Calculated properties

Q: What does r2SCAN+U give for NiO₄Te (Imma, No. 74) (600 K)?
A: The lattice contribution to the thermal conductivity is 6.6 W/mK, the lattice thermal conductivity κ_l in the absence of isotopic disorder is 6.7 W/mK, the κ_L at 100 nm grain size is 4.8 W/mK, the lattice thermal diffusivity is 2.3 mm²/s, the isochoric heat capacity per unit volume is 2.90 MJ/(m³ K) and the anharmonic phonon linewidth as a percentage of phonon frequency (weighted by heat capacity) is 2.9.

Q: What does r2SCAN+rVV10 give for PbZrO3 (R-3) (at 600 K)?
A: The lattice contribution to the thermal conductivity is 2.6 W/mK, the lattice thermal conductivity κ_l in the absence of isotopic disorder is 2.6 W/mK, the κ_L at 100 nm grain size is 2.0 W/mK, the lattice thermal diffusivity is 1.1 mm²/s, the isochoric heat capacity per unit volume is 2.39 MJ/(m³ K) and the anharmonic phonon linewidth as a percentage of phonon frequency (weighted by heat capacity) is 5.5.

Q: What does r2SCAN+rVV10 give for GaSe₂ (P1̄, No. 2) (600 K)?
A: The lattice contribution to the thermal conductivity is 1.8 W/mK, the lattice thermal conductivity κ_l in the absence of isotopic disorder is 1.8 W/mK, the κ_L at 100 nm grain size is 1.5 W/mK, the lattice thermal diffusivity is 1.1 mm²/s, the isochoric heat capacity per unit volume is 1.59 MJ/(m³ K) and the anharmonic phonon linewidth as a percentage of phonon frequency (weighted by heat capacity) is 3.8.

Task: estimate the DFT (r2SCAN) result for BNaO₈Si₃ (P1̄, No. 2) (600 K).
Answer: lattice contribution to the thermal conductivity 2.3 W/mK, lattice thermal conductivity κ_l in the absence of isotopic disorder 2.4 W/mK, κ_L at 100 nm grain size 2.2 W/mK, lattice thermal diffusivity 0.77 mm²/s, isochoric heat capacity per unit volume 3.06 MJ/(m³ K) and anharmonic phonon linewidth as a percentage of phonon frequency (weighted by heat capacity) 5.4

Task: estimate the r2SCAN+U result for cubic perovskite F₃RbV (300 K).
Answer: lattice contribution to the thermal conductivity 4.1 W/mK, lattice thermal conductivity κ_l in the absence of isotopic disorder 4.1 W/mK, κ_L at 100 nm grain size 3.5 W/mK, lattice thermal diffusivity 1.6 mm²/s, isochoric heat capacity per unit volume 2.50 MJ/(m³ K) and anharmonic phonon linewidth as a percentage of phonon frequency (weighted by heat capacity) 3.3

Task: estimate the DFT (r2SCAN) result for GaHf₂Pd₂Sb (I4̄2d, No. 122) (300 K).
Answer: lattice contribution to the thermal conductivity 9.8 W/mK, lattice thermal conductivity κ_l in the absence of isotopic disorder 9.9 W/mK, κ_L at 100 nm grain size 5.1 W/mK, lattice thermal diffusivity 5.0 mm²/s, isochoric heat capacity per unit volume 1.97 MJ/(m³ K) and anharmonic phonon linewidth as a percentage of phonon frequency (weighted by heat capacity) 0.58

Q: What does r2SCAN+U give for Fe₂Ge₃O₈ (C2/m, No. 12) (600 K)?
A: The lattice contribution to the thermal conductivity is 6.6 W/mK, the lattice thermal conductivity κ_l in the absence of isotopic disorder is 6.6 W/mK, the κ_L at 100 nm grain size is 4.7 W/mK, the lattice thermal diffusivity is 1.9 mm²/s, the isochoric heat capacity per unit volume is 3.57 MJ/(m³ K) and the anharmonic phonon linewidth as a percentage of phonon frequency (weighted by heat capacity) is 3.5.

Task: estimate the DFT (r2SCAN) result for BiMgRuO6 (P-31c) (at 300 K).
Answer: lattice thermal conductivity along the a axis 5.7 W/mK, b-axis lattice thermal conductivity 5.7 W/mK and c-axis lattice thermal conductivity 2.6 W/mK

Task: estimate the DFT (r2SCAN) result for CaGa₂O₄ (Pna2₁, No. 33) (600 K).
Answer: lattice contribution to the thermal conductivity 1.4 W/mK, lattice thermal conductivity κ_l in the absence of isotopic disorder 1.4 W/mK, κ_L at 100 nm grain size 1.3 W/mK, lattice thermal diffusivity 0.48 mm²/s, isochoric heat capacity per unit volume 2.94 MJ/(m³ K) and anharmonic phonon linewidth as a percentage of phonon frequency (weighted by heat capacity) 5.5

Q: What does DFT (r2SCAN) give for Ca₅S₄Se (C2/m, No. 12) (300 K)?
A: The lattice contribution to the thermal conductivity is 9.9 W/mK, the lattice thermal conductivity κ_l in the absence of isotopic disorder is 10 W/mK, the κ_L at 100 nm grain size is 6.3 W/mK, the lattice thermal diffusivity is 6.1 mm²/s, the isochoric heat capacity per unit volume is 1.62 MJ/(m³ K) and the anharmonic phonon linewidth as a percentage of phonon frequency (weighted by heat capacity) is 0.72.

Task: estimate the DFT (r2SCAN) result for γ-Li₃O₄V (300 K).
Answer: lattice contribution to the thermal conductivity 12 W/mK, lattice thermal conductivity κ_l in the absence of isotopic disorder 12 W/mK, κ_L at 100 nm grain size 7.4 W/mK, lattice thermal diffusivity 4.5 mm²/s, isochoric heat capacity per unit volume 2.73 MJ/(m³ K) and anharmonic phonon linewidth as a percentage of phonon frequency (weighted by heat capacity) 1.5

Q: What does DFT (r2SCAN) give for Cr₃GaHfSe₈ (R3m, No. 160) (300 K)?
A: The lattice contribution to the thermal conductivity is 6.5 W/mK, the lattice thermal conductivity κ_l in the absence of isotopic disorder is 6.6 W/mK, the κ_L at 100 nm grain size is 2.8 W/mK, the lattice thermal diffusivity is 3.8 mm²/s, the isochoric heat capacity per unit volume is 1.72 MJ/(m³ K) and the anharmonic phonon linewidth as a percentage of phonon frequency (weighted by heat capacity) is 0.72.

Q: What does DFT (r2SCAN) give for Ba2RhNbO6 (P63/mmc) (at 600 K)?
A: The lattice thermal conductivity along the a axis is 2.5 W/mK, the b-axis lattice thermal conductivity is 2.5 W/mK and the c-axis lattice thermal conductivity is 2.6 W/mK.

Task: estimate the r2SCAN+rVV10 result for rhombohedral Bi (R-3m) (at 300 K) (remark: metallic, and in good metals electrons carry most of the heat; the lattice part leaves out scattering by electrons, so may be too high).
Answer: lattice thermal conductivity along the a axis 3.7 W/mK, b-axis lattice thermal conductivity 3.7 W/mK and c-axis lattice thermal conductivity 2.7 W/mK
In experiments on Bi (R-3m), the thermal conductivity is 9 W/(m K) (single crystal, in the basal plane, 298 K) and the thermal conductivity is 6.66 W/(m K) (along c, 291 K).

Task: estimate the DFT (r2SCAN) result for NaTbO2 (I41/amd) (at 300 K).
Answer: lattice contribution to the thermal conductivity 6.6 W/mK, lattice thermal conductivity κ_l in the absence of isotopic disorder 6.6 W/mK, κ_L at 100 nm grain size 3.7 W/mK, lattice thermal diffusivity 2.6 mm²/s, isochoric heat capacity per unit volume 2.55 MJ/(m³ K) and anharmonic phonon linewidth as a percentage of phonon frequency (weighted by heat capacity) 3.0

Q: What does DFT (r2SCAN) give for BaGeO₆Te (P6̄c2, No. 188) (300 K)?
A: The lattice contribution to the thermal conductivity is 9.8 W/mK, the lattice thermal conductivity κ_l in the absence of isotopic disorder is 10 W/mK, the κ_L at 100 nm grain size is 6.2 W/mK, the lattice thermal diffusivity is 4.7 mm²/s, the isochoric heat capacity per unit volume is 2.07 MJ/(m³ K) and the anharmonic phonon linewidth as a percentage of phonon frequency (weighted by heat capacity) is 1.0.

Task: estimate the DFT (r2SCAN) result for SSb₃Zr₅ (P6₃/mcm, No. 193) (600 K) (remark: metallic, and in good metals electrons carry most of the heat; the lattice part leaves out scattering by electrons, so may be too high).
Answer: lattice thermal conductivity along the a axis 1.8 W/mK, b-axis lattice thermal conductivity 1.8 W/mK and c-axis lattice thermal conductivity 2.0 W/mK

Q: What does r2SCAN+rVV10 give for Se₂Sn (R3̄m, No. 166) (300 K)?
A: The lattice thermal conductivity along the a axis is 10 W/mK, the b-axis lattice thermal conductivity is 10 W/mK and the c-axis lattice thermal conductivity is 1.8 W/mK.
Experiment gives Se2Sn (P-3m1) a thermal conductivity of 6.9 W/(m K) (single crystal, in the basal plane, 300 K, laser flash) and a thermal conductivity of 0.9 W/(m K) (single crystal, along c, 300 K, laser flash).

Task: estimate the r2SCAN+rVV10 result for Ca₅SSe₄ (Immm, No. 71) (600 K).
Answer: lattice contribution to the thermal conductivity 5.4 W/mK, lattice thermal conductivity κ_l in the absence of isotopic disorder 5.5 W/mK, κ_L at 100 nm grain size 3.5 W/mK, lattice thermal diffusivity 3.3 mm²/s, isochoric heat capacity per unit volume 1.62 MJ/(m³ K) and anharmonic phonon linewidth as a percentage of phonon frequency (weighted by heat capacity) 2.2

Task: estimate the r2SCAN+U result for CoO₄Sb₂ (P4₂/m, No. 84) (300 K).
Answer: lattice contribution to the thermal conductivity 2.6 W/mK, lattice thermal conductivity κ_l in the absence of isotopic disorder 2.7 W/mK, κ_L at 100 nm grain size 2.1 W/mK, lattice thermal diffusivity 1.2 mm²/s, isochoric heat capacity per unit volume 2.14 MJ/(m³ K) and anharmonic phonon linewidth as a percentage of phonon frequency (weighted by heat capacity) 2.4

Task: estimate the r2SCAN+rVV10 result for CoNb2S6 (P-1) (at 300 K).
Answer: lattice contribution to the thermal conductivity 9.1 W/mK, lattice thermal conductivity κ_l in the absence of isotopic disorder 9.2 W/mK, κ_L at 100 nm grain size 6.4 W/mK, lattice thermal diffusivity 4.8 mm²/s, isochoric heat capacity per unit volume 1.91 MJ/(m³ K) and anharmonic phonon linewidth as a percentage of phonon frequency (weighted by heat capacity) 0.97

Task: estimate the DFT (r2SCAN) result for Rb2Pd3S4 (Fddd) (at 300 K).
Answer: lattice thermal conductivity along the a axis 2.9 W/mK, b-axis lattice thermal conductivity 2.8 W/mK and c-axis lattice thermal conductivity 0.31 W/mK

Task: estimate the r2SCAN+rVV10 result for CoGeTe₃ (R3̄, No. 148) (600 K).
Answer: lattice thermal conductivity along the a axis 7.1 W/mK, b-axis lattice thermal conductivity 7.1 W/mK and c-axis lattice thermal conductivity 0.82 W/mK

Task: estimate the DFT (r2SCAN) result for BeSnAsP (I212121) (at 300 K).
Answer: lattice contribution to the thermal conductivity 25 W/mK, lattice thermal conductivity κ_l in the absence of isotopic disorder 27 W/mK, κ_L at 100 nm grain size 7.3 W/mK, lattice thermal diffusivity 15 mm²/s, isochoric heat capacity per unit volume 1.67 MJ/(m³ K) and anharmonic phonon linewidth as a percentage of phonon frequency (weighted by heat capacity) 0.37